Calculated properties

When Sr$_2$RhAuC (No. 123) is calculated with r²SCAN, the volume is 23.0 Å³/atom. When SrZn$_2$ (No. 74) is calculated with r²SCAN, the volume is 23.3 Å³/atom. In the lab, it shows a volume of 24.28 Å³/atom (diffraction). When Sm$_2$TbYN$_4$ (No. 10) is calculated with r²SCAN, the volume is 15.5 Å³/atom. When Cs$_5$As$_2$Cl$_2$ (No. 64) is calculated with r²SCAN+rVV10, the volume is 40.2 Å³/atom.